Calculated properties

Within HSE06, YLuV2Se8 (I-4) is found to have a computed Eg of 0.9 eV.
Ni2B (I4/mcm) (at 8 GPa) was studied in PET-OMat-S (machine-learned potential), where its volume equals 8 A^3/atom. In the lab, Ni2B (I4/mcm) at ambient pressure shows a volume of 8.82 Å³/atom (diffraction).
Sc6Sn2C (Fm-3m) was studied in r2SCAN, where its computed Eg equals 0.0 eV.
CaLaS2F (P4/nmm) was studied in r2SCAN, where its enthalpy of formation equals -2.9 eV atom⁻¹.
Zr3S2Se4 (R3) (under 1.5 GPa) was studied in HSE06+D3, where its computed minimum direct energy gap equals 1.848 eV.
Zr2W3Al (R-3m) was studied in BEEF-vdW, where its density of states N(E) averaged over approximately EF ± 0.2 eV equals 1.003 states/eV per atom.
ordered AlAs0.5Sb0.5 (P-4m2) (-1.5% uniaxial deformation along [110], cell otherwise fixed) was studied in LDA, where its computed minimum direct energy gap equals 0.599 eV.
Within AM05, cubic tin dioxide (Pa-3) is found to have a volume of 11 A^3/atom. As measured, SnO2 (P42/mnm) has a volume of 11.92 Å³/atom (diffraction).